Simulation summary

Task: estimate the DFT-HSE06 result for TaO2F [P3_121, No. 152].
Answer: theoretical band gap Eg 4.69 eV
As measured, TaO2F (perovskite-type with empty A site, Pm-3m) has a band gap of 4.1 eV (powder, diffuse reflectance).

Q: What does DFT-r2SCAN give for Cu3Co3Se8(0001) surface [R-3m, No. 166] (spin polarization neglected)?
A: The work function φ is 5.18 eV.

Q: What does DFT-HSE06 give for Ba2V3(PF6)F18 [R3m]?
A: The volumetric mass density is 3.21 g cm⁻³ and the decomposition energy ΔEd (compound minus competing phases) is -7 meV/atom.

Q: What does DFT-r2SCAN give for Fe4AlGeSi3 [P4mm, No. 99]?
A: The formation energy from the elements is -0.20 eV/atom.

Task: estimate the DFT-r2SCAN result for SrAgAuGe [Cmcm, No. 63].
Answer: formation energy from the elements -0.50 eV/atom

Task: estimate the DFT-PBEsol result for CsRb5Te3 [Pnma, No. 62].
Answer: theoretical direct band gap 1.64 eV and theoretical band gap with SOC 1.43 eV

Task: estimate the DFT-PBEsol result for LuCo2Tl [Pmma, No. 51].
Answer: formation energy from the elements -0.15 eV/atom

Task: estimate the a search for other structures (r²SCAN, from learned potentials' guesses) result for MoCo [Cmme, No. 67].
Answer: energy above this phase of the most stable alternative polymorph from a structure search -72 meV/atom

Task: estimate the DFT-r2SCAN result for MoNiIrSi2 [Pbcm, No. 57].
Answer: total magnetic moment per atom 0.00 μB/atom

Q: What does r²SCAN+U give for CaZn3Fe8O16 [C2, No. 5]?
A: The maximum local magnetic moment is 3.99 μB and the energy of the lowest non-ferromagnetic order relative to the ferromagnetic state is -75 meV per magnetic atom.

Q: What does DFT-r2SCAN give for the (101) surface of marcasite FeTe2 [Pnnm] (no spin)?
A: The E_vac − E_VBM is 4.68 eV.

Q: What does r²SCAN+rVV10 give for Fe3TaSe5 [Pm, No. 6]?
A: The maximum local magnetic moment is 3.03 μB, the saturation magnetisation μ_0M_s is 0.00 T, the absolute value of the spin polarization at EF is 0.00 % and the energy of the lowest non-ferromagnetic order relative to the ferromagnetic state is -233 meV per magnetic atom.